With HSE06, we obtain for Cs$_{2}$Al$_{4}$SiP$_{6}$ in No. 115 a computed electronic band gap of 0.8 eV.

Calculations on Pt$_{3}$Ti$_{2}$Ta$_{2}$O$_{12}$ in No. 201 with TASK yield a computed electronic band gap of 1.0 eV.

Calculations on MgTiPt$_{6}$ in No. 225 with r2SCAN yield a computed electronic band gap of 0.0 eV.

Calculations on Ba$_{5}$Bi$_{3}$ in No. 193 with HSE06 yield a computed electronic band gap of 0.1 eV.

Calculations on In$_{2}$GaAlAs$_{4}$ in No. 160 with HSE06 yield a computed electronic band gap of 0.8 eV.

Calculations on TiWC$_{2}$ in No. 187 with r2SCAN yield a computed electronic band gap of 0.0 eV.

Calculations on Ti17O32 in Imm2 with r2SCAN yield a computed electronic band gap of 0.0 eV.

Calculations on W3Ir29 in Pm-3m (no spin) with r2SCAN yield a computed electronic band gap of 0.0 eV.

Calculations on SrLaAlGeO$_{6}$ in No. 216 with HSE06 yield a computed electronic band gap of 5.3 eV.

With HSE06, we obtain for MgZn4O5 in I-4 a computed electronic band gap of 2.9 eV. In the lab, Mg0.2Zn0.8O (wurtzite, P63mc) shows a band gap of 3.58 eV (film, 300 K, UV-Vis transmittance and reflectance).

With r2SCAN, we obtain for Rb$_{3}$HfSbO$_{6}$ in No. 167 a computed electronic band gap of 3.1 eV.

With r2SCAN, we obtain for Sm2ReBC in Pnma (remark: 4f levels left out) a computed electronic band gap of 0.0 eV.

Calculations on Nd$_{4}$C$_{3}$O$_{4}$ in No. 10 with HSE06 (remark: 4f levels left out) yield a computed electronic band gap of 1.4 eV.

With HSE06, we obtain for Aurivillius-phase SrBi2Ta2O9 in Cmc21 a computed electronic band gap of 3.8 eV. In the lab, it shows a band gap of 3.94 eV (photoconductivity).

Calculations on LiCd$_{2}$Al$_{5}$Te$_{10}$ in No. 1 with HSE06 yield a computed electronic band gap of 2.6 eV.

With r²SCAN+rVV10, we obtain for Bi$_{2}$Cr$_{4}$O$_{15}$ in No. 5 a computed electronic band gap of 2.1 eV.

With evGW0, we obtain for PSeBr in P21/c a computed electronic band gap of 3.3 eV.

Calculations on CuAlSiTe$_{4}$ in No. 82 with r²SCAN+rVV10 yield a computed electronic band gap of 1.0 eV.

With r2SCAN, we obtain for BiP$_{9}$ in No. 11 a computed electronic band gap of 1.4 eV.

With HSE06, we obtain for Ca2PbHfSi2O10 in P-1 a computed electronic band gap of 4.1 eV.

With HSEsol, we obtain for Li$_{8}$Sn$_{11}$OsBr$_{32}$ in No. 12 a computed electronic band gap of 2.1 eV.

With HSE06, we obtain for Ba2Sr2HfZr3O12 in Pc a computed electronic band gap of 5.1 eV.

With G0W0 with spin-orbit coupling, we obtain for KIn$_{3}$As$_{2}$Se$_{2}$ in No. 119 a computed electronic band gap of 1.2 eV.

With r2SCAN, we obtain for SrBiAlTiO$_{6}$ in No. 146 a computed electronic band gap of 2.9 eV.

Calculations on BaMg3CrO4(PO4)2 in P-3 with r²SCAN+rVV10 yield a computed electronic band gap of 2.9 eV.

Calculations on Zn$_{2}$PtO$_{4}$ in No. 13 with HSE06 yield a computed electronic band gap of 3.0 eV.

With HSE06, we obtain for SrZnF4 in I41/a a computed electronic band gap of 7.6 eV.

With G0W0 with spin-orbit coupling, we obtain for BAsO$_{3}$ in No. 146 a computed electronic band gap of 6.7 eV.

Calculations on La$_{2}$TiRuO$_{6}$ in No. 14 with r2SCAN yield a computed electronic band gap of 1.2 eV.

With r²SCAN+rVV10, we obtain for KH$_{2}$S$_{3}$ in No. 1 a computed electronic band gap of 2.4 eV.

With HSE06, we obtain for Al8CO4N4 in P63mc a computed electronic band gap of 0.0 eV.

With r2SCAN, we obtain for Zr$_{4}$WC$_{5}$ in No. 12 a computed electronic band gap of 0.0 eV.